DFT results

antifluorite Rb2S (Fm-3m, #225) | r²SCAN | volume per atom: 39 Å3/atom [lab value: volume = 37.31 Å³/atom (diffraction)]
InYAl2N4 (I-4) | DFT-LDA | volume per atom: 13 Å3/atom
Al, biaxially strained by -0.5% in the (110) plane | PET-OMAD-S (machine-learned potential) | volume per atom: 16 Å3/atom [lab value: unstrained Al (Fm-3m): volume = 16.41 Å³/atom (diffraction)]
Ge1 Pd1 Ti1 (F-43m, #216), at 10 GPa | GGA-PBEsol | volume per atom: 16 Å3/atom [lab value: Ge1 Pd1 Ti1 (P-62m) at ambient pressure: volume = 15.52 Å³/atom (293 K, diffraction)]
antiperovskite Ca3NBi (Pm-3m, #221) | LAK | volume per atom: 24 Å3/atom [lab value: volume = 23.36 Å³/atom (diffraction)]
cubic Ag2O | r²SCAN | volume per atom: 18 Å3/atom [lab value: volume = 17.50 Å³/atom (diffraction)]
Ba1 Cu1 F1 S1 (P4/nmm, #129) | GGA-PBEsol | volume per atom: 18 Å3/atom
purple plague (AuAl2) (Fm-3m, #225), biaxially strained by +2% in the (001) plane | DFT-LDA | volume per atom: 18 Å3/atom [lab value: unstrained AuAl2 (Fm-3m): volume = 18.00 Å³/atom (diffraction)]
Cd2 Mg1 S3 (I-4m2, #119) | PET-MAD-S 1.6 (machine-learned potential) | volume per atom: 24 Å3/atom
cubic Laves phase YIr2 | DFT-LDA | volume per atom: 17 Å3/atom [lab value: volume = 17.75 Å³/atom (diffraction)]
AlB2-type VB2 (P6/mmm), at 5 GPa | GGA-PBEsol | volume per atom: 8 Å3/atom [lab value: VB2 (P6/mmm) at ambient pressure: volume = 7.82 Å³/atom (diffraction)]
CdCl2-type CdBr2 (R-3m, #166), +1.5% axial strain in the [11-20] direction | PET-OMat-S+D3(BJ) (machine-learned potential) | volume per atom: 29 Å3/atom
Ca1 Ni2 Si2 (I4/mmm, #139) | r²SCAN | volume per atom: 15 Å3/atom
Se1 Zn1, at 1 GPa | PET-OMat-S (machine-learned potential) | volume per atom: 23 Å3/atom [lab value: Se1 Zn1 (F-43m) at ambient pressure: volume = 22.76 Å³/atom (diffraction)]
C1 In1 Ti2 (P6_3/mmc, #194), biaxially strained by -1% in the (0001) plane | PET-OMat-S (machine-learned potential) | volume per atom: 15 Å3/atom
Hg4 S3 Te1 (P-43m, #215) | Stillinger-Weber (force field) | volume per atom: 27 Å3/atom
α-quartz SiO2 (P3121) | non-SCC DFTB (tight binding) | volume per atom: 12 Å3/atom [lab value: volume = 12.56 Å³/atom (diffraction)]
PtRh (R-3m) | GGA-PBEsol | volume per atom: 14 Å3/atom
BAl2As3 (Imm2) | PET-OMAD-S (machine-learned potential) | volume per atom: 20 Å3/atom
Ga1 N2 Sc1 (P-4m2, #115) | GGA-PBEsol | volume per atom: 13 Å3/atom
body-centered cubic V, biaxially strained by +1% in the (001) plane | GGA-PBEsol | volume per atom: 13 Å3/atom [lab value: unstrained V (Im-3m): volume = 13.73 Å³/atom (diffraction)]
wurtzite GeC (P63mc), +1% biaxial strain in the (0001) plane | GGA-PBEsol | volume per atom: 12 Å3/atom
inverse perovskite K3AuO | GGA-PBEsol | volume per atom: 28 Å3/atom [lab value: volume = 28.78 Å³/atom (diffraction)]
rutile GeO2 (P4_2/mnm, #136), biaxially strained by +1.5% in the (001) plane | optB86b-vdW | volume per atom: 10 Å3/atom [lab value: unstrained GeO2 (P42/mnm): volume = 9.22 Å³/atom (diffraction)]
ThCr2Si2-type LaCo2Si2 (I4/mmm) | GGA-PBEsol | volume per atom: 16 Å3/atom [lab value: volume = 16.27 Å³/atom (diffraction)]
fluorite-type LaH2 (Fm-3m, #225), biaxially strained by -1.5% in the (001) plane | GGA-PBE | volume per atom: 15 Å3/atom [lab value: unstrained LaH2 (Fm-3m): volume = 15.00 Å³/atom (diffraction)]
Hf2NbCN2 (P-3m1) | GGA-PBEsol | volume per atom: 11 Å3/atom
δ-TiCu | MACE-MPA-0 (machine-learned potential) | volume per atom: 14 Å3/atom [lab value: volume = 14.08 Å³/atom (diffraction)]
Al2 Pt1 Rh1 (P4/mmm, #123) | GGA-PBEsol | volume per atom: 14 Å3/atom
ε-HfH2 (I4/mmm), +1.6% biaxial strain in the (001) plane | DFT-LDA | volume per atom: 8 Å3/atom [lab value: unstrained HfH2 (I4/mmm): volume = 8.77 Å³/atom (diffraction)]
Al1 Cu2 Ni1 (F-43m, #216) | PET-OMat-S (machine-learned potential) | volume per atom: 12 Å3/atom
O1 Zn1, biaxially strained by -0.8% in the (0001) plane | GGA-PBEsol | volume per atom: 12 Å3/atom [lab value: unstrained O1 Zn1 (P63mc): volume = 11.90 Å³/atom (293 K, diffraction)]